Calculated properties

PET-MAD-S 1.6 (machine-learned potential) run on Sr2Bi3 in Immm finished: V/N = 36 Å3/atom [measured: Sr2Bi3 (Pnna): volume = 35.03 Å³/atom (diffraction)]